Calculated properties

| Crystal | Symmetry | observed | Functional | Remark | Result |
|---|---|---|---|---|---|
| C<sub>3</sub>Si<sub>2</sub>Zr | Imm2 | - | DFT (r2SCAN) | - | direction-averaged hole mass m<sub>h</sub> (harmonic mean) 0.812 mₑ |
| potassium lanthanum sulfide | P6<sub>3</sub>/mmc | - | DFT (LDA) | - | direction-averaged hole mass m<sub>h</sub> (harmonic mean) 1.314 mₑ |
| C<sub>2</sub>KPtRb | P3m1 | - | TM | doubtful | direction-averaged hole mass m<sub>h</sub> (harmonic mean) 0.491 mₑ |
| SrCaO4 | C2 | - | AM05 | - | direction-averaged hole mass m<sub>h</sub> (harmonic mean) 1.496 mₑ |
| Cd<sub>2</sub>InLiSe<sub>2</sub>Te<sub>2</sub> | Fmm2 | - | AM05 | - | direction-averaged hole mass m<sub>h</sub> (harmonic mean) 0.278 mₑ; mixing enthalpy with respect to I-42m LiCd<sub>2</sub>InTe<sub>4</sub> and I-42m LiCd<sub>2</sub>InSe<sub>4</sub> 10.67 meV atom⁻¹ |
| Be<sub>2</sub>Cd<sub>3</sub>Se<sub>2</sub>Te<sub>3</sub> | R3m | - | DFT (r2SCAN) | - | direction-averaged hole mass m<sub>h</sub> (harmonic mean) 0.334 mₑ |
| CuGaHg<sub>2</sub>S<sub>4</sub> | I-4 | - | HLE16 | - | direction-averaged hole mass m<sub>h</sub> (harmonic mean) 0.477 mₑ |
| BiNa<sub>2</sub>S<sub>4</sub>Sc | P2/m | - | DFT (r2SCAN) | doubtful | direction-averaged hole mass m<sub>h</sub> (harmonic mean) 0.821 mₑ |
| Hg<sub>2</sub>MgSe<sub>5</sub>Zn<sub>2</sub> | I-4m2 | - | r2SCAN+rVV10 | - | direction-averaged hole mass m<sub>h</sub> (harmonic mean) 0.213 mₑ |
| magnesium metasilicate | Ibam | MgSiO3 (Pbca): Poisson's ratio = 0.215 (295 K, Voigt-Reuss-Hill average of measured elastic constants); MgSiO3 (orthorhombic perovskite (Pbnm), Pnma): shear modulus = 175 GPa (300 K, Brillouin light scattering); MgSiO3 (perovskite, Pnma): longitudinal speed of sound = 10.94 km/s (298 K); MgSiO3 (phase not stated): Young's modulus = 90 GPa (ceramic) | DFT (PBEsol) | - | direction-averaged hole mass m<sub>h</sub> (harmonic mean) 2.151 mₑ; polycrystalline shear modulus in the Voigt-Reuss-Hill approximation 32.37 GPa; VRH-averaged elastic modulus E 89.34 GPa; frequency of the highest optical mode at Γ in the computed cell 1092 cm-1; VRH Poisson's ratio 0.380; longitudinal acoustic velocity (polycrystalline average) 8.409 km/s |
| AuInAt4 | I-4 | - | MGGAC | - | direction-averaged hole mass m<sub>h</sub> (harmonic mean) 0.792 mₑ |
| InO<sub>7</sub>TaY<sub>2</sub> | Ama2 | - | HLE17 | - | direction-averaged hole mass m<sub>h</sub> (harmonic mean) 2.373 mₑ |